{"compound": "Al4NPAs2", "space_group": "Cm", "method": "DFT (PBE)", "remark": "without LO-TO splitting", "highest Γ-point phonon frequency [cm^-1]": 615}
{"compound": "ordered Ge₀.₄Si₀.₆", "space_group": "C2/m, no. 12", "method": "GFN1-xTB (tight binding)", "remark": "without LO-TO splitting", "highest Γ-point phonon frequency [cm^-1]": 435}
{"compound": "ordered ZnS₀.₇₅Se₀.₂₅", "space_group": "Pm, no. 6", "method": "DFT (PBEsol)", "remark": "without LO-TO splitting", "highest Γ-point phonon frequency [cm^-1]": 333}
{"compound": "cesium tellurium iodide", "space_group": "Fm-3m, no. 225", "method": "DFT (PBEsol)", "remark": "without LO-TO splitting", "highest Γ-point phonon frequency [cm^-1]": 164}
{"compound": "Zn5Sn", "space_group": "R32", "method": "PET-OMAD-S (machine-learned potential)", "remark": "without LO-TO splitting", "highest Γ-point phonon frequency [cm^-1]": 191}
{"compound": "Hf₂SrBaO₆", "space_group": "Cmmm, no. 65", "method": "DFT (PBE)", "remark": "without LO-TO splitting", "highest Γ-point phonon frequency [cm^-1]": 763}
{"compound": "Hf₂YKSe₆", "space_group": "Amm2, no. 38", "method": "MACE-MPA-0 (machine-learned potential)", "remark": "without LO-TO splitting", "highest Γ-point phonon frequency [cm^-1]": 224}
{"compound": "cinnabar-type mercury selenide", "method": "DFT (PBEsol)", "remark": "without LO-TO splitting", "highest Γ-point phonon frequency [cm^-1]": 210, "measured": "HgSe (F-43m): highest zone-centre phonon 133 cm⁻¹ (90 K, Raman scattering)"}
{"compound": "MoSTe", "space_group": "R3m, no. 160", "method": "rVV10", "remark": "without LO-TO splitting", "highest Γ-point phonon frequency [cm^-1]": 390}
{"compound": "BaCd2P2", "space_group": "P-3m1", "method": "DFT (r2SCAN)", "remark": "without LO-TO splitting", "highest Γ-point phonon frequency [cm^-1]": 258, "measured": "highest zone-centre phonon 262 cm⁻¹ (powder, Raman)"}
{"compound": "Ni₃Fe₃AsP₂", "space_group": "Pm, no. 6", "method": "MACE-MPA-0 (machine-learned potential)", "remark": "without LO-TO splitting", "highest Γ-point phonon frequency [cm^-1]": 371}
{"compound": "fluorite-type CuAl₂", "space_group": "Fm-3m, no. 225", "system": "ε_biax = +3% in the (001) plane", "method": "DFT (PBE)", "remark": "without LO-TO splitting", "highest Γ-point phonon frequency [cm^-1]": 300}